Simulation summary

Task: estimate the PBEsol result for trigonal Mg2STe in P3m1.
Answer: hole mass (harmonic mean over directions) 0.492 m_e

Task: estimate the LDA result for triclinic Al3AsGa3P5 in P1 (P = 1 GPa).
Answer: calculated band gap 1.38 eV

Q: What does LDA give for hexagonal GeSi in P63mc (-1.5% (0001) biaxial strain) (remark: without LO-TO splitting)?
A: The highest zone-center phonon is 511 cm-1.
Experimentally, Si0.5Ge0.5 (diamond-type random alloy, Fd-3m) has a highest zone-centre phonon of 490 cm⁻¹ (film, 300 K, Raman scattering).

Q: What does MACE-MPA-0 (machine-learned potential) give for trigonal MnNiPt in P3m1 (remark: not the ground state)?
A: The lowest optical phonon at the zone centre (negative if imaginary) is 79.75 cm⁻¹.

Task: estimate the PBE result for O3-type sodium chromite (fixed NaMoO2 cell).
Answer: largest spin moment on one atom 3.043 μB

Q: What does PBEsol give for orthorhombic AgCu2Sn in Amm2 (+2% (100) biaxial strain)?
A: The volume is 15.7 Å³/atom.

Q: What does PBE give for trigonal AlAs3In2 in P3m1?
A: The volume is 27.5 Å³/atom.

Q: What does r2SCAN give for orthorhombic AsNbPTa in Imm2 (+1.5% equibiaxial strain in (001), other strain components zero) (remark: doubtful: the average over energy may be far from the value at the Fermi level itself, and can even change the other way)?
A: The density of states within about 0.2 eV of the Fermi level is 0.158 states/eV per atom.